HSEsol run on alpha-V2O5 (Pmmn), (100) surface, 3.5 Å film finished: electron affinity = 4.83 eV; vs lab value: V2O5 (Pmmn): electron affinity 6.46 eV
HSE06+D3(BJ) run on germanium phosphide (GeP) (R3m), two-dimensional structure, 3-layer slab (remark: doubtful) finished: electron affinity = 4.36 eV
r²SCAN run on Pb₃S₂Se(0 1 0) surface (C2/c), 12.7 Å thick finished: electron affinity = 3.41 eV
PBEsol run on CsSnS₃(1 1 0) surface (P1̄), 7.2 Å thick finished: electron affinity = 3.09 eV
HSE06 run on gadolinium niobate (GdNbO₄) (I4₁/a), (1 0 1) facet, 9.4 Å thick finished: electron affinity = 1.20 eV
HSE12 run on Na₃ScBr₆(0001) surface (P3̄1c), 12.9 Å thick finished: electron affinity = 3.25 eV
HSE06 run on HCdOF, (010) film, about 11 Å thick (on the ordered crystal's own axes) finished: electron affinity = 4.09 eV
HSE06 run on Cd₃Hg₂SeTe₄(1 0 0) surface (Imm2), 4.6 Å thick finished: electron affinity = 3.50 eV
sX-LDA run on magnesium boron nitride (Mg₃BN₃) (P6₃/m), (0001) facet, 4.5 Å thick finished: electron affinity = 3.01 eV
HISS run on tin monoselenide (SnSe) (P2₁/m), two-dimensional structure, 4-layer slab (remark: doubtful: the cells may differ in a second way, such as a distortion that only some of them made, so their differences needn't come from the stated change) finished: electron affinity = 3.47 eV; vs lab value: SnSe (orthorhombic (GeS-type, Pnma)): electron affinity 4.03 eV ((100) face, photoemission plus optical absorption)
SCAN+rVV10 run on ScIn2N3 (Immm), (010) surface, 9.3 Å film finished: electron affinity = 3.34 eV
r²SCAN run on Mg2Zn3S5 (I-4m2), (100) surface, 5.8 Å film finished: electron affinity = 3.27 eV